Calculated properties

As measured, ZrBr (R-3m) has a volume of 24.86 Å³/atom (diffraction). When ZrBr in R3m, No. 160 is calculated with PBE, the V/N is 27.9 Å³ per atom.